[HSE06] Lu6Se5 (C2/m), +0.8% biaxial strain in the (001) plane: DOS near E_F (about ±0.4 eV) = 0.459 states/eV per atom
[r2SCAN] tetragonal Rh2HgGa (P42/mmc, #131) (remark: doubtful): formation enthalpy = -0.27 eV/atom
[HSE06] cubic Fr2AgCl6 (Fm-3m, #225), at a pressure of 6 GPa: calculated VBM–CBM gap = 0.00 eV
[PET-OMat-S (machine-learned potential)] tetragonal TiCoAgAl (I-4m2, #119) (remark: doubtful: the cell is unstable against strain in DFT): stiffness matrix element C11 = 115.8 GPa, stiffness matrix element C12 = 158.0 GPa, stiffness matrix element C13 = 117.2 GPa, stiffness matrix element C33 = 147.3 GPa, stiffness matrix element C44 = 37.44 GPa
[SG4] monoclinic AuSi4P2 (C2/m, #12): calculated VBM–CBM gap = 0.00 eV
[vdW-DF-cx] anti-K2NiF4-type K4OBr2, +1% axial strain in the [110] direction: cell volume per atom = 31.6 Å³/atom; vs lab value: unstrained K4OBr2 (I4/mmm): volume = 31.25 Å³/atom (diffraction)
[BLYP] Ni3AgPb2Bi (Cm), on the lattice of Ni3AgSn2Bi: DOS near E_F (about ±0.2 eV) = 0.543 states/eV per atom
[HSE06+D3] Bi4Se3Te3 (R3m), +2.4% uniaxial strain along [11-20]: calculated smallest direct gap = 0.566 eV, E(ε) − E(0) = 3.398 meV per atom, longitudinal stress in uniaxial tension (+) or compression (−) = 1.431 GPa
[vdW-DF-cx] Pd7Au2 (P-31m): calculated VBM–CBM gap = 0.00 eV
[TPSSh] orthorhombic CsScSe2 (Immm, #71), at a pressure of 8 GPa: calculated VBM–CBM gap = 1.89 eV
[PBEsol] tetragonal LaSrO2Br (I4mm, #107): effective mass of electrons = 0.44 mₑ
[PET-OMat-S+D3(BJ) (machine-learned potential)] trigonal Cd5HgSe4Te2 (P3m1, #156): arithmetic mean of the Voigt and Reuss shear moduli = 12.99 GPa, E_VRH = 35.57 GPa, stiffness matrix element C11 = 62.92 GPa, stiffness matrix element C12 = 38.66 GPa, stiffness matrix element C13 = 32.75 GPa, stiffness matrix element C33 = 73.01 GPa
[DD-RSH-CAM] triclinic C5H10N10O2 (P-1, #2), at a pressure of 2 GPa: calculated VBM–CBM gap = 6.85 eV
[r2SCAN] β-dichromium nitride: cell volume per atom = 9.6 Å³/atom; vs lab value: volume = 9.97 Å³/atom (diffraction)
[r2SCAN] RuAg6Pd2 (Immm): spin polarization near the Fermi level = -42.41 %
[LDA] trigonal NbVI6 (P-31m, #162), +1.5% uniaxial deformation along [11-20], cell otherwise fixed: DOS near E_F (about ±0.2 eV) = 0.795 states/eV per atom, spin polarization near the Fermi level = 70.08 %, maximum site-projected spin moment = 2.265 μB